DFT results

* rhombohedral Al$_4$Ni$_3$Co (space group #146): DFT-LDA Fermi-level density of states 0.680 states/eV per atom
* trigonal ZnAg$_2$SiS$_4$ (space group #164): PBE+D3(BJ) volume per atom 19 Å^3/atom
* rhombohedral PbGeP$_2$ (space group #160): MACE-MPA-0+D3(BJ) (machine-learned potential) (remark: without LO-TO splitting) maximum zone-center phonon frequency (no LO-TO splitting) 386 cm-1
* monoclinic In$_4$PAsSb$_2$ (space group #8): PET-OMAD-S (machine-learned potential) volume per atom 30 Å^3/atom
* In3Ga2Sb4As (space group R3m): MACE-MPA-0 (machine-learned potential) c$_{44}$ 16.83 GPa, polycrystalline Poisson's ratio ν (Hill average) 0.303, H$_V$ (empirical estimate) 3.000 GPa, longitudinal acoustic velocity (polycrystalline average) 3.623 km s⁻¹, polycrystalline transverse sound velocity 1.924 km s⁻¹, θ$_D$ from the mean sound velocity 200.9 K
* orthorhombic SnSi$_2$ (space group #44): PET-MAD-S 1.6 (machine-learned potential) lowest zone-centre optic mode frequency (negative when imaginary) 75.46 cm-1
* rutile SnO$_2$, -2% uniaxial strain along [100]: rigid-ion Morse (force field) volume per atom 12 Å^3/atom; vs measured: unstrained SnO2 (P42/mnm): volume = 11.92 Å³/atom (diffraction)
* Sn5C (space group P3m1): SCAN volume per atom 29 Å^3/atom